Calculated properties

Mg₂Hg₂Zn₃CdS₈ [Pm] / HSE06 / calculated minimum direct band gap: 1.972 eV / median of the energy distribution of optical transitions: 7.096 eV
In3Al2Sb3As2 [Cm], at 0.5 GPa / HSE06 / calculated minimum direct band gap: 0.861 eV
Ba₂ZrPbO₆ [P4/mmm] / SCAN / calculated minimum direct band gap: 1.181 eV
LiCaCl₃ [Cmc2₁] / HSE06+D3 / calculated minimum direct band gap: 6.903 eV
C₁₄H₁₂N₂O₄ [P1̄], external pressure of 1.5 GPa / HSE06+D3(BJ) (remark: doubtful: the cell's symmetry or starting geometry may have kept it from a lower structure) / calculated minimum direct band gap: 3.826 eV / direction-averaged hole mass m_h (harmonic mean): 2.433 m_0
C₁₀H₁₀Br₂N₂Pd [C2/m], -1% isotropic strain within the (100) plane / rVV10 / calculated minimum direct band gap: 1.882 eV
KCdInCl₆ [P312] / DD-r2SCANH / calculated minimum direct band gap: 6.934 eV
alpha-lead(II) oxide [P4/nmm], under uniaxial strain of -2% in the [110] direction / rVV10 / calculated minimum direct band gap: 1.880 eV [measured: unstrained PbO (P4/nmm): smallest direct gap 2.84 eV (300 K, optical absorption)]
LaMoN₃ [Ama2], in the YMoN₃ lattice / DD-r2SCANH / calculated minimum direct band gap: 2.293 eV / median of the energy distribution of optical transitions: 6.169 eV
Cd5ZnSSe5 [P3m1] / PBE0 / calculated minimum direct band gap: 2.217 eV / median of the energy distribution of optical transitions: 6.760 eV
C₆Br₃I₃ [C2/c] / mBEEF / calculated minimum direct band gap: 1.834 eV
indium vanadate (InVO₄) [I4₁/a] / DD-RSH-CAM / calculated minimum direct band gap: 4.215 eV
AlGeS₃ [P3̄1m], in the InGeS₃ lattice / HSE06+D3(BJ) / calculated minimum direct band gap: 2.560 eV
ScB₃N₄ [Cm] / revPBE0 / calculated minimum direct band gap: 3.201 eV
Cd8SeTe7 [Fmm2] / HSE06 / calculated minimum direct band gap: 1.465 eV
Ba₂SnPbO₆ [P4/mmm] / HSE06 (remark: doubtful) / calculated minimum direct band gap: 1.388 eV